At the vdW-DF3-opt1 level, ordered GaSbTe2.5Se0.5 [P1, No. 1] (remark: doubtful: it includes the strain energy of another functional's geometry) shows a ΔHf of -0.14 eV per atom.
At the DFT (PBEsol) level, Ni2CoSb8 [P-1, No. 2] shows an a of 5.290 angstrom, a cell parameter along the b axis of 6.371 angstrom, a c-axis lattice parameter of 7.614 angstrom, a calculated density of 7.993 g/cm³ and a mean nearest-neighbour distance of 2.550 angstrom.
At the PET-MAD-S 1.6 (machine-learned potential) level, Ga2AlP2As [Pmm2] (remark: without LO-TO splitting) shows a top zone-centre optical mode of 454 1/cm.
According to r2SCAN meta-GGA, ordered HfMo0.5W0.5O5 [Pm, No. 6] (+0.5% equibiaxial strain in (001)) has an elastic strain energy of 0.604 meV/atom and a mean in-plane stress σ∥ (positive = tensile) of 1.813 GPa.
At the rVV10 level, C8H5NiS5 [P21, No. 4] (at a pressure of 3 GPa) shows a highest spin magnetic moment among all atomic sites of 0.378 μB.
At the rev-vdW-DF2 level, CF5NS2 [P-1, No. 2] (+1% equibiaxial strain in (100)) shows an atomic volume of 15.5 Å³/atom. Experiment gives unstrained CF5NS2 (P-1) a volume of 15.72 Å³/atom (diffraction).
According to GFN1-xTB (tight binding), MoV5C4 [P4/m, No. 83] has an atomic volume of 9.4 Å³/atom.
At the r2SCAN meta-GGA level, tetragonal β-Bi2O3 (-0.5% equibiaxial strain in (001)) shows an a of 7.812 angstrom, a c-axis lattice parameter of 5.637 angstrom, a calculated density of 8.997 g/cm³, a mean nearest-neighbour distance of 2.119 angstrom, a shortest O–neighbor distance in the first coordination shell of 2.110 angstrom and a largest O–ligand distance in the first coordination shell of 2.394 angstrom. Experiment gives unstrained Bi2O3 (β, P-421c) a = 7.741, c = 5.634 Å (metastable phase). Experiment gives unstrained Bi2O3 (β, tetragonal, P-421c) a density of 9.14 g/cm³.
At the MACE-MPA-0 (machine-learned potential) level, VTa7 [Pmmm, No. 47] shows a Voigt–Reuss–Hill shear modulus of 40.77 GPa, an E_VRH of 114.3 GPa, a Hill-averaged Poisson ratio of 0.403, a longitudinal wave speed cL in a polycrystal of 4.022 km s⁻¹, a transverse sound velocity vt of the polycrystalline aggregate of 1.624 km s⁻¹ and a ΘD (elastic) of 210.1 K.
At the rev-vdW-DF2 level, HfSn3S3Se5 [P3m1, No. 156] (-1% equibiaxial strain in (0001)) shows an onset of the high-absorption region (α ≥ 10/μm) of 1.692 eV, a reflectance at 589 nm of 39.91 %, a RI at 589 nm of 4.093, an extinction coefficient at 589 nm of 1.143, a RI at 193 nm of 1.467 and an extinction coefficient at 193 nm of 2.486.
At the HSE06 hybrid DFT level, GaInBa2O5 [Cm, No. 8] (+1% biaxial strain in (001), no Poisson relaxation) shows a computed direct gap Eg,dir of 3.610 eV.
According to DFT (PBEsol), a two-dimensional (2D) nanosheet of AmOBr has a total magnetic moment per atom of 2.00 μB per atom.
At the SCAN+rVV10 level, Mn6Ge2P [P-62m, No. 189] (NM calculation) shows an electronic DOS in a window of about ±0.2 eV centered on the Fermi energy of 1.319 states/eV per atom and a ΔE vs. FM start of 765.6 meV per Mn atom.
According to PET-OMat-S (machine-learned potential), Au2CoMgB [P4/mmm, No. 123] has a Voigt–Reuss–Hill shear modulus of 31.56 GPa, an E_VRH of 87.61 GPa, a second-order elastic constant C11 of 246.0 GPa, a second-order elastic constant C12 of 93.53 GPa, a second-order elastic constant C13 of 65.69 GPa and a second-order elastic constant C33 of 233.0 GPa.
According to DFT (PBEsol), Cu3Au-type SnPt3 (uniaxially strained by +2% along [111]) has an atomic volume of 16.2 Å³/atom. In experiments on unstrained SnPt3 (Pm-3m), the volume is 16.00 Å³/atom (diffraction).
At the r2SCAN meta-GGA level, V10Si6C [P-31m] (on the lattice of Mo10Si6C) shows an electronic DOS in a window of about ±0.4 eV centered on the Fermi energy of 0.785 states/eV per atom.